DFT results

Within BEEF-vdW, rhombohedral CuSn [R-3m] is found to have a volume of 19.8 Å³/atom. Experimentally, CuSn (P63/mmc) has a volume of 19.33 Å³/atom (diffraction).